| Formula | Symmetry | Functional | Volume [Å^3/atom] | measured |
|---|---|---|---|---|
| NbS2Cl2 | C2/m, #12 | DFT (r2SCAN) | 23 | volume = 21.75 Å³/atom (diffraction) |
| Pd3Si | I4/mcm | DFT (r2SCAN) | 14 | - |
| ScAlSe3 | Ama2, #40 | HSE06+D3 | 25 | - |
| RbUO3Cl | P21/m, #11 | DFT (r2SCAN) | 21 | volume = 20.88 Å³/atom (296 K, diffraction) |
| Pb2SnBrF5 | Cm, #8 | r2SCAN+rVV10 | 18 | - |
| BaO4H2 | Pccn | DFT (r2SCAN) | 12 | - |
| lead(II) oxide (PbO) | P21/m, #11 | r2SCAN+rVV10 | 19 | PbO (P4/nmm): volume = 19.84 Å³/atom (diffraction) |
| tetragonal potassium azide | - | DFT (r2SCAN) | 16 | volume = 16.62 Å³/atom (diffraction) |
| SrN2 | I4/mmm | rev-vdW-DF2 | 15 | - |
| sulfur dioxide (SO2) | Aea2, #41 | r2SCAN+rVV10 | 17 | volume = 18.45 Å³/atom (143 K, diffraction) |
| lithium azide (LiN3) | P6/mmm, #191 | DFT (r2SCAN) | 14 | - |
| anatase HfO2 | I41/amd | hybrid DFT (HSE06) | 14 | HfO2 (P21/c): volume = 11.53 Å³/atom (diffraction) |